Calculated properties

CaWF6 (R-3, No. 148) by r2SCAN+U shifted to the HSE06 gap → computed absorption onset relative to the band gap 0.15 eV, direct-transition absorption onset at α = 10 × 10⁴ cm⁻¹ 6.38 eV, coefficient of direct absorption for 589 nm light 0.00 per μm, photovoltaic efficiency limit of a 0.5 μm film from direct optical transitions 1.4 %
LiFeP2O7 (P21) by HSE06 → computed minimum vertical gap between the valence and conduction bands 4.17 eV [measured: optical gap = 2.58 eV (single crystal, absorption edge in optical transmission)]
CsRbCu2ZrSe4 (P2, No. 3) by r2SCAN+rVV10 shifted to the HSE06 gap → direct-transition absorption onset at α = 1 × 10⁴ cm⁻¹ 3.02 eV, computed absorption onset relative to the band gap 0.38 eV, direct-transition absorption onset at α = 10 × 10⁴ cm⁻¹ 3.50 eV, coefficient of direct absorption for 589 nm light 0.00 per μm, photovoltaic efficiency limit of a 0.5 μm film from direct optical transitions 3.7 %
HgBeTe2 (Pna21) by r2SCAN+rVV10 → a-axis hole mass m_h,a 0.54 m_0, hole eff. mass (b direction) 0.59 m_0, effective hole mass along the crystallographic c axis 1.0 m_0
Zr6RuCu5 (Cmmm, No. 65) by r²SCAN → magnetisation μ_0M 0.13 T, spin polarization at the Fermi level -3 %
MgIn8Sn2 (P4/mmm, No. 123) by r²SCAN → real part ε_1 of the complex permittivity for 633 nm light -39, imaginary permittivity ε″ at 633 nm 22
IrF4 (iridium(IV) fluoride) (Cmce, No. 64) by r2SCAN+rVV10 → ΔE_f -1.55 eV/atom
LaPt2Ga (Pnma) by r²SCAN → Ga quadrupolar coupling constant C_Q (absolute value) 19.3 MHz, position of the highest-frequency peak in the gallium NQR spectrum 10.9 MHz
Mg10ZnIn6 (P-31m, No. 162) by r²SCAN → ΔE_f -0.07 eV/atom
RuZn (P4/nmm, No. 129) by r²SCAN → electric field gradient V_zz at Ru -1.32 ×10²¹ V/m², EFG asymmetry (Ru) 0.00, Ru quadrupolar coupling constant C_Q (absolute value) 14.7 MHz, position of the highest-frequency peak in the ruthenium NQR spectrum 4.41 MHz, electric field gradient V_zz at Zn 1.13 ×10²¹ V/m², EFG asymmetry (Zn) 0.00
SrSnF6 (R-3, No. 148) by r²SCAN → computed E_g^dir (with SOC) 6.20 eV
FeCo (P4mm) by r²SCAN → magnetic moment per atom 2.37 μ_B/atom [measured: FeCo (phase not stated): saturation moment per atom = 2.4 μB (293 K)]
Fe7Rh (Im-3m) by r²SCAN → ΔE_f -0.07 eV/atom
Pd2PtSn8 (P-1, No. 2) by r²SCAN → DOS at E_F 0.47 per eV per atom
C6H4CsNO3 (P2_1/c, No. 14) by r2SCAN+rVV10 → hole eff. mass (b direction) 7.2 m_0, hole effective mass at 9 degrees from the direction perpendicular to the ab plane 29 m_0, hole effective mass at 9 degrees from the crystallographic a direction 47 m_0
silinaite (NaLiSi2O5·2H2O) by r²SCAN → average electron effective mass 0.53 m_0